zinc-blende InAs, uniaxial [111] strain of -1.5%
functional: GFN1-xTB (tight binding)
remark: without LO-TO splitting
highest zone-center phonon frequency: 231 cm-1
experiment: unstrained InAs (F-43m): highest zone-centre phonon 216.3 cm⁻¹ (Raman line scan)

rock-salt AgCl (Fm-3m)
functional: LAK
remark: without LO-TO splitting
highest zone-center phonon frequency: 100 cm-1
experiment: highest zone-centre phonon 105 cm⁻¹ (290 K, far-infrared reflection)

ordered InAs<sub>0.4</sub>Sb<sub>0.6</sub> (R3m)
functional: PET-OMat-S (machine-learned potential)
remark: without LO-TO splitting
highest zone-center phonon frequency: 199 cm-1

zinc-blende BeS (F-43m), uniaxial [001] strain of -3%
functional: r²SCAN
remark: without LO-TO splitting
highest zone-center phonon frequency: 575 cm-1

SnMoS4 (P-6m2)
functional: PET-OMat-S+D3(BJ) (machine-learned potential)
remark: without LO-TO splitting
highest zone-center phonon frequency: 413 cm-1

WAg (Cmmm)
functional: EAM (force field)
remark: without LO-TO splitting
highest zone-center phonon frequency: 196 cm-1

ordered In<sub>0.5</sub>Al<sub>0.5</sub>N (P3m1), uniaxial [0001] strain of +1%
functional: MACE-MPA-0 (machine-learned potential)
remark: without LO-TO splitting
highest zone-center phonon frequency: 695 cm-1

CuAu-ordered GaAs<sub>0.5</sub>Sb<sub>0.5</sub> (P-4m2), +2.4% equibiaxial strain in (001), other strain components zero
functional: r²SCAN
remark: without LO-TO splitting
highest zone-center phonon frequency: 228 cm-1

PbO, 2D slab, uniaxial Δa/a<sub>0</sub> = +2% at fixed transverse dimensions, with a the shortest lattice vector
functional: rev-vdW-DF2
remark: without LO-TO splitting
highest zone-center phonon frequency: 491 cm-1

MgZnGe<sub>2</sub>O<sub>6</sub> (R3)
functional: LDA
remark: without LO-TO splitting
highest zone-center phonon frequency: 701 cm-1

cubic CaZrO3 (Pm-3m)
functional: WC
remark: without LO-TO splitting
highest zone-center phonon frequency: 629 cm-1

ordered Sn<sub>0.5</sub>Ge<sub>0.5</sub>O<sub>2</sub> (Cmmm), shear strain of +3.6% between the [001] and [010] directions
functional: rigid-ion Morse (force field)
remark: without LO-TO splitting
highest zone-center phonon frequency: 919 cm-1

Al<sub>6</sub>P<sub>2</sub>As<sub>3</sub>Sb (Cm)
functional: GFN1-xTB (tight binding)
remark: without LO-TO splitting
highest zone-center phonon frequency: 405 cm-1

hexagonal CrSi<sub>2</sub>, -2.25% equibiaxial strain in (0001), other strain components zero
functional: GGA-PBEsol
remark: without LO-TO splitting
highest zone-center phonon frequency: 512 cm-1
experiment: CrSi2 (P6222): highest zone-centre phonon 456 cm⁻¹ (the highest Raman-active mode, at 295 K, by Raman spectroscopy, on a single crystal)

stannite Cu<sub>2</sub>HgSiTe<sub>4</sub>
functional: GGA-PBEsol
remark: without LO-TO splitting
highest zone-center phonon frequency: 350 cm-1

InGaSeTe (P-6m2)
functional: optB88-vdW
remark: without LO-TO splitting
highest zone-center phonon frequency: 259 cm-1

WCo<sub>3</sub>PtFe<sub>3</sub> (P-4m2)
functional: MACE-MPA-0 (machine-learned potential)
remark: without LO-TO splitting
highest zone-center phonon frequency: 218 cm-1

ZrPtS<sub>2</sub>Se<sub>2</sub>, 2D slab, in-plane strain: +0.75%, biaxial
functional: GFN1-xTB (tight binding)
remark: doubtful: this method may have relaxed the cell to another structure than the given one; without LO-TO splitting
highest zone-center phonon frequency: 311 cm-1

wurtzite ZnS (P63mc), -1.5% biaxial strain in the (0001) plane, other dimensions held
functional: GGA-PBE
remark: without LO-TO splitting
highest zone-center phonon frequency: 333 cm-1
experiment: unstrained ZnS (F-43m): highest zone-centre phonon 277.5 cm⁻¹ (16 K, Raman scattering)

WCu (P4/mmm), -3% equibiaxial strain in (001), other strain components zero
functional: PET-OMAD-S (machine-learned potential)
remark: without LO-TO splitting
highest zone-center phonon frequency: 264 cm-1

RbAu<sub>3</sub>Se<sub>2</sub> (P-3m1), +3.6% equibiaxial strain in (0001), other strain components zero
functional: GGA-PBEsol
remark: without LO-TO splitting
highest zone-center phonon frequency: 242 cm-1

FePtSb (P-62m)
functional: SevenNet-l3i5 (machine-learned potential)
remark: without LO-TO splitting
highest zone-center phonon frequency: 224 cm-1

BaZrPCl (R3m)
functional: PET-OMat-S (machine-learned potential)
remark: without LO-TO splitting
highest zone-center phonon frequency: 321 cm-1

Co<sub>2</sub>VSi (Fm-3m)
functional: LDA
remark: without LO-TO splitting
highest zone-center phonon frequency: 338 cm-1

Ge3Si (P-4m2)
functional: GGA-PBEsol
remark: without LO-TO splitting
highest zone-center phonon frequency: 395 cm-1

K<sub>2</sub>CuBiCl<sub>6</sub> (Fm-3m)
functional: GGA-PBEsol
remark: without LO-TO splitting
highest zone-center phonon frequency: 290 cm-1

ordered AlP<sub>0.5</sub>As<sub>0.5</sub> (P3m1), biaxially strained by +2% in the (0001) plane
functional: LDA
remark: without LO-TO splitting
highest zone-center phonon frequency: 455 cm-1

MgZnHf<sub>2</sub>O<sub>6</sub> (Pmc2<sub>1</sub>)
functional: SevenNet-l3i5+D3(BJ) (machine-learned potential)
remark: without LO-TO splitting
highest zone-center phonon frequency: 750 cm-1

ordered Sn<sub>0.25</sub>Si<sub>0.75</sub> (R3m)
functional: GFN1-xTB (tight binding)
remark: without LO-TO splitting
highest zone-center phonon frequency: 458 cm-1

Mg2GeHgO4 (R3m)
functional: SevenNet-l3i5 (machine-learned potential)
remark: doubtful: it relaxed to a cell whose proportions differ from the given one's by over 8%; without LO-TO splitting
highest zone-center phonon frequency: 560 cm-1

wurtzite GaP (P63mc), +3.6% shear strain between [0001] and [11-20]
functional: GGA-PBEsol
remark: without LO-TO splitting
highest zone-center phonon frequency: 366 cm-1
experiment: unstrained GaP (F-43m): highest zone-centre phonon 366 cm⁻¹ (300 K, infrared reflectivity)

ordered Sc<sub>0.5</sub>In<sub>0.5</sub>N (R-3m), at 2 gigapascals
functional: GGA-PBEsol
remark: without LO-TO splitting
highest zone-center phonon frequency: 589 cm-1